DFT results

With r2SCAN, we obtain for the YAlGe(10-13) surface in P6_3/mmc, No. 194 a surface energy σ of 0.91 J m-2.
Calculations on BaAl4Se7 in Pc, No. 7 with HSEsol yield a V/N of 25.9 Å³ per atom. As measured, it has a volume of 25.32 Å³/atom (93 K, diffraction).
With r2SCAN, we obtain for BaSb2 in I4/mmm, No. 139 a formation enthalpy of -0.76 eV/atom.
With Boltzmann equation in r2SCAN, we obtain for Li2BeGeS4 in C222_1, No. 20 a wave-like tunneling fraction of the lattice thermal conductivity at room temperature from the Boltzmann transport equation with r2SCAN of 4.03 %, a lattice thermal conductivity anisotropy ratio κ_max/κ_min at room temperature (BTE, r2SCAN) of 1.39, a lattice contribution to the thermal conductivity along the least conducting axis at room temperature, calculated by solving the BTE with the r²SCAN functional of 4.19 W m-1 K-1, an average frequency-normalised phonon linewidth at room temperature (Boltzmann transport, r2SCAN) of 1.94 % and a Tr(κL)/3 (r2SCAN, T = 300 K) of 5 W m-1 K-1.
Calculations on löllingite (FeAs2) with Boltzmann transport at a constant relaxation time (r2SCAN's bands fitted to HSE06's, with spin-orbit coupling) yield a hole conductivity effective mass at p = 10²¹ cm⁻³ and 600 K of 0.77 m₀, a CRTA Seebeck coefficient α at a p-type doping level of 10²¹ cm⁻³ and 600 K of 121 uV/K, a ratio of the maximum n-type power factor along the best axis to the worst-axis power factor at the same carrier concentration and 600 K of 5.6, a peak σS² along the most favourable axis relative to σS² along the least favourable axis at equal p-type doping (600 K) of 1.7, a Nv*K* (n-type, n = 10²¹ cm⁻³, T = 600 K) of 2.8 and a Nv*K* at 600 K for a hole density of 10²¹ cm⁻³ of 5.1.
Calculations on Au6Sn7Si3P12 in C2, No. 5 with HSE06 yield a calculated VBM–CBM gap of 0.46 eV.
With r2SCAN, we obtain for Sc4Hf3O12 in P-1, No. 2 an ε∞ of 4.47, a lowest Γ-point optical vibrational wavenumber of 84 cm-1, a maximum zone-center phonon frequency with LO-TO splitting of 764 cm-1, a mean infrared-active phonon frequency of 185 cm-1 and a minimum principal static dielectric constant εs,min of 22.7.
Calculations on SnN2 in P-6m2, No. 187 with r2SCAN yield a V/N of 11.9 Å³ per atom.
Calculations on SiPOF5 in P21/m with BSE on r2SCAN yield a linear dichroism at the P 1s absorption edge of 1.81 Mb and an energy of the first P K-edge peak below the conduction band minimum (BSE) of 6.5 eV.
Calculations on YAlS3 in Pnma, No. 62 with r2SCAN yield a crystal density of 3.66 g/cm³, an energy relative to the most stable decomposition products of 46 meV per atom and a cohesive energy of 5.11 eV/atom.
Calculations on Na2LiP7 in P-1 with r2SCAN yield a V/N of 23.4 Å³ per atom.
Calculations on LaCoO3 in R-3c, No. 167 (temperature: 300, grain: 20) with Boltzmann equation in PET-MAD, on a structure that the potential relaxed and DFT didn't yield a proportion of lattice thermal conductivity due to interband phonon tunnelling at room temperature (Boltzmann transport, machine-learned interatomic potential) of 20.96 %, a 4ph share of the total scattering rate of heat-carrying phonons at room temperature (phonon BTE with an ML potential) of 19.7 %, a κ-weighted median phonon MFP (MLIP, BTE, 300 K) of 1.8 nm, a κph(300 K) along a from Boltzmann transport with a machine-learned force field of 1.79 W m-1 K-1, a lattice thermal conductivity along the b axis at room temperature from the Boltzmann transport equation with a machine-learning potential of 1.79 W m-1 K-1 and a κL,c(300 K) from MLIP + phonon BTE of 2.37 W m-1 K-1. Experimentally, it has a thermal conductivity of 1 W/(m K) (300 K).
Calculations on V2MoRe in Fm-3m with r2SCAN yield a crystal density of 11.38 g/cm³, an energy relative to the most stable decomposition products of -12 meV per atom, a cohesive energy of 5.95 eV/atom and a total DOS at the Fermi energy of 0.46 per eV per atom.
Calculations on Cu2HgSiTe4 in Pmn2_1, No. 31 (temperature: 600, bands: hse06, carriers: holes, doping: 19) with AMSET without the carriers' screening of phonons (r2SCAN's bands fitted to HSE06's, with spin-orbit coupling) yield a S (AMSET, p = 10¹⁹ cm⁻³, T = 600 K) of 344 uV/K, a maximum p-type power factor at 600 K from AMSET of 17.3 μW/(cm K²), an AMSET best-axis power factor S²σ at optimal hole doping at 600 K of 18.4 μW/(cm K²), a best-to-worst-axis S²σ ratio at 600 K from AMSET, at the hole concentration that maximises the best-axis S²σ of 1.2 and a peak p-type ZT at 600 K with an assumed lattice thermal conductivity of 0.63.
With HSE06, we obtain for TaOBr3 in C2/m a calculated smallest direct gap of 3.42 eV.
With r2SCAN+rVV10, we obtain for Li6WNiAs4 in I222, No. 23 a calculated VBM–CBM gap of 0.46 eV.